Task: estimate the r²SCAN result for LaCu<sub>2</sub> (space group No. 191) (at 5 GPa).
Answer: electronic density of states near the Fermi level (within about 0.2 eV) 0.566 states/eV per atom, Fermi velocity averaged over the Fermi surface 5.751 10⁵ m/s, ħω_p (directional average) 5.464 eV, ab-plane unscreened plasma frequency 5.862 eV, c-axis Drude plasma frequency 4.565 eV and ⟨ρλ⟩ (orientational average) 10.80 10⁻¹⁶ Ω m²

Q: What does r²SCAN give for LiAg7 (space group Fm-3m) (remark: without LO-TO splitting)?
A: The maximum zone-center phonon frequency (no LO-TO splitting) is 273 cm⁻¹.

Task: estimate the HSE06@PBE result for wurtzite beryllium oxide (-1% biaxial strain parallel to (0001)).
Answer: calculated band gap 9.69 eV
In the lab, unstrained BeO (wurtzite, P63mc) shows a band gap of 10.6 eV.

Task: estimate the GGA-PBEsol result for Li4ClF3 (space group Pm-3m).
Answer: D<sub>calc</sub> 2.375 g cm⁻³, ⟨d<sub>NN</sub>⟩ 2.190 Å, unit-cell parameter a 4.380 Å, mean Cl–neighbor distance (6 nearest neighbors) 2.190 Å and mean F–neighbor distance (6 nearest neighbors) 2.190 Å

Task: estimate the PET-OMAD-S (machine-learned potential) result for Heusler ScPd<sub>2</sub>Sn.
Answer: Voigt–Reuss–Hill shear modulus 37.07 GPa, VRH Young's modulus 101.4 GPa, stiffness matrix element C11 147.9 GPa, stiffness matrix element C12 118.0 GPa, stiffness matrix element C44 66.92 GPa and ν (Hill average) 0.368

Task: estimate the GGA-PBEsol result for GaAl<sub>2</sub>P<sub>2</sub>As (space group No. 8).
Answer: heat of formation -0.47 eV per atom

Task: estimate the AM05 result for alpha-calcium (+1% biaxial strain parallel to (111)).
Answer: calculated band gap 0.00 eV
When unstrained Ca (fcc, Fm-3m) is measured, the band gap is 0 eV (a metal, no gap).

Q: What does PET-OMAD-S (machine-learned potential) give for TaVN (space group No. 129) (remark: without LO-TO splitting)?
A: The maximum zone-center phonon frequency (no LO-TO splitting) is 575 cm⁻¹.